HSE06 run on GeBr2 (space group P-3m1) finished: theoretical E_g^dir = 2.99 eV
HSE06 run on ordered K0.5Na0.5Cl (space group Imma, orthorhombic) finished: theoretical E_g^dir = 6.35 eV
r²SCAN+U run on Li2NiTiO4 (space group P2/c, monoclinic) finished: theoretical E_g^dir = 3.47 eV
HSE06 run on cubic barium zirconium oxide finished: theoretical E_g^dir = 4.98 eV, density = 6.23 g/cm³ [expt.: smallest direct gap = 5.3 eV (cubic perovskite, Gamma-Gamma), density = 6.232 g/cm³ (perovskite type, X-ray cell volume)]
HSE06 run on Tl4Sn3Se5 (space group P1, triclinic) finished: theoretical E_g^dir = 1.37 eV
HSE06 run on YB3O6 (yttrium metaborate) (space group C2, monoclinic) finished: theoretical E_g^dir = 6.90 eV
HSE06 run on NbS2Br2 (space group C2/m) finished: theoretical E_g^dir = 2.37 eV
HSE06 run on Ra2LuSbO6 (space group Fm-3m, cubic) finished: theoretical E_g^dir = 5.12 eV, theoretical SOC-corrected band gap = 5.12 eV, density = 9.33 g/cm³, signed distance to the hull of all other phases (positive above) = -97 meV/atom
HSE06 run on CsBrF4 (cesium tetrafluoridobromate(III)) (space group C2/m, monoclinic) finished: theoretical E_g^dir = 5.60 eV, density = 3.71 g/cm³, signed distance to the hull of all other phases (positive above) = 10 meV/atom
HSE06 run on Li3HgCd2Sb3 (space group I-4m2, tetragonal) finished: theoretical E_g^dir = 0.43 eV
HSE06 run on P2O5 (space group Fdd2) finished: theoretical E_g^dir = 7.68 eV, density = 2.56 g/cm³, signed distance to the hull of all other phases (positive above) = -224 meV/atom [expt.: density = 2.7 g/cm³ (orthorhombic)]
HSE06 run on Lu2O2Se (lutetium oxyselenide) (space group P-3m1, trigonal) finished: theoretical E_g^dir = 3.08 eV, density = 9.37 g/cm³
HSE06 run on Cs4ThO4 (space group P4_2/nmc, tetragonal) finished: theoretical E_g^dir = 3.82 eV
HSE06 run on Li2CdSiS4 (space group Pmn21) finished: theoretical E_g^dir = 3.96 eV [expt.: band gap = 3.76 eV (orthorhombic)]
r²SCAN run on scheelite-type lutetium vanadate (space group I4_1/a, tetragonal) finished: theoretical E_g^dir = 2.94 eV [expt.: LuVO4 (I41/amd): band gap = 3.76 eV (optical absorption)]
HSE06 run on WMo2Se4S2 (space group P-6m2, hexagonal) finished: theoretical E_g^dir = 1.34 eV
HSE06 run on Sr2(CN2)F2 (space group P-3m1, trigonal) finished: theoretical E_g^dir = 5.05 eV
r²SCAN run on Ba3W2O9 (space group Cm, monoclinic), non-spin-polarized finished: theoretical E_g^dir = 3.30 eV
HSE06 run on Ba(ClO3)2·H2O (space group C2/c, monoclinic) finished: theoretical E_g^dir = 7.13 eV
HSE06 run on Nd2UO6 (space group Immm, orthorhombic) (remark: 4f levels left out) finished: theoretical E_g^dir = 3.22 eV
r²SCAN+rVV10 run on Si(CN2)2 (silicon dicarbodiimide) (space group P-4n2, tetragonal) finished: theoretical E_g^dir = 4.73 eV
HSE06 run on Li2ZrTeO6 (space group R3, rhombohedral) finished: theoretical E_g^dir = 5.21 eV
HSE06 run on Ba2BiSbO6 (space group C2/m) finished: theoretical E_g^dir = 3.96 eV, theoretical SOC-corrected band gap = 2.53 eV
r²SCAN run on RbBrO3 (rubidium bromate) (space group R3m, rhombohedral) finished: theoretical E_g^dir = 4.39 eV
HSE06+D3 run on cubic double perovskite Ba2ScTaO6 finished: theoretical E_g^dir = 4.75 eV, density = 7.31 g/cm³ [expt.: band gap = 4.66 eV (powder, diffuse reflectance)]
HSE06 run on SrAs (space group P-62m, hexagonal) finished: theoretical E_g^dir = 1.52 eV
HSE06 run on In2Se3 (indium sesquiselenide) (space group P31m, trigonal) finished: theoretical E_g^dir = 0.79 eV [expt.: In2Se3 (phase not stated): smallest direct gap = 1.42 eV (direct)]
HSE06 run on SnS2 (stannic sulfide) (space group R-3m, rhombohedral) finished: theoretical E_g^dir = 2.50 eV [expt.: SnS2 (P-3m1): smallest direct gap = 2.88 eV (optical measurement)]
r²SCAN+rVV10 run on Cs2LiLaI6 (space group C2/m, monoclinic) finished: theoretical E_g^dir = 3.52 eV
HSE06 run on AgZnVO4 (space group I-4, tetragonal) finished: theoretical E_g^dir = 3.84 eV
r²SCAN run on CaLaO(BO3) (space group R32, rhombohedral) finished: theoretical E_g^dir = 4.28 eV
HSE06 run on CsGeF3 (space group R3m, rhombohedral) finished: theoretical E_g^dir = 5.02 eV